Simulation summary

hexagonal Re3VTa2 in P63/mmc was studied in r2SCAN, where its calculated electronic band gap equals 0.0 eV.

tetragonal Y3SiTe2 in I4/mmm was studied in r2SCAN+rVV10, where its net magnetization equals 0.0 Bohr magnetons per atom.

Within the study of doping limits (r2SCAN, against HSE06's band edges), rhombohedral ordered Ba0.5Sr0.5O in R-3m is found to have an E_F − E_V at the p-type doping limit of 0.43 eV and an E_C − E_F at the n-type doping limit of -0.29 eV.

Within r2SCAN, the trigonal Zn7CuLi24P4 (0001) surface in P3m1 is found to have a specific surface energy of 0.6 J/m^2.

Within r2SCAN, α-Al2SrO4 is found to have a ρ of 3.56 g/cm³, a ΔE vs. competing phases of -7 meV/atom and an atomization energy per atom of 6.23 eV per atom.

NiAs-type ZrTe in P63/mmc was studied in r2SCAN+rVV10, where its net magnetization equals 0.0 Bohr magnetons per atom.

Within r2SCAN+rVV10, rhombohedral AlB in R3m is found to have a V/N of 11 A^3/atom.

Within r2SCAN+rVV10, Ca5Cd2O7 in R-3m is found to have a compression modulus of 129 GPa.

Within r2SCAN+rVV10, monoclinic Hf2InS4 in P2/m is found to have a net magnetization of 0.0 Bohr magnetons per atom.

triclinic La3B3N in P-1 was studied in r2SCAN, where its weighted surface energy γ̄ (Wulff shape) equals 0.92 J/m^2, its proportion of the equilibrium particle surface occupied by the dominant facet type equals 17 %, its equilibrium crystal shape (ECS) flatness equals 1.42, its Wulff shape elongation equals 1.04, its equilibrium morphology sphericity equals 0.92 and its ΔE_f (5 nm particle) equals -0.593 eV per atom.

monoclinic Ta3Sc2C5 in C2/m was studied in r2SCAN, where its ρ equals 10.00 g/cm³, its ΔE vs. competing phases equals -8 meV/atom, its atomization energy per atom equals 7.84 eV per atom and its electronic DOS g(E_F) equals 0.18 per eV per atom.

WO3 in Pnma was studied in HSE06, where its ΔE_f equals -2.0 eV per atom. Measurements on WO3 (P21/c) find a formation enthalpy of -842.9 kJ/mol.

Within r2SCAN, BeAl2SnN4 in Pmn21 is found to have a rigidity modulus of 116 GPa and an E of 288 GPa.

Within r2SCAN, orthorhombic IrTaAs in Pnma is found to have a ρ of 15.93 g/cm³, a ΔE vs. competing phases of 356 meV/atom, an atomization energy per atom of 6.30 eV per atom and an electronic DOS g(E_F) of 0.50 per eV per atom.

Within r2SCAN, the orthorhombic NiLuGe (101) surface in Pnma is found to have a r2SCAN energy change on adsorption of CH4 without dissociation of -0.26 eV.

tetragonal Hf2Al2Ca3SiO12 in I-42d was studied in an estimate of Ce³⁺'s light (PBEsol ΔSCF and a learned potential's force constants), where its estimated Ce³⁺ Stokes shift equals 0.22 eV and its estimated FWHM of each of the two Ce³⁺ emission bands at 300 K equals 200 meV.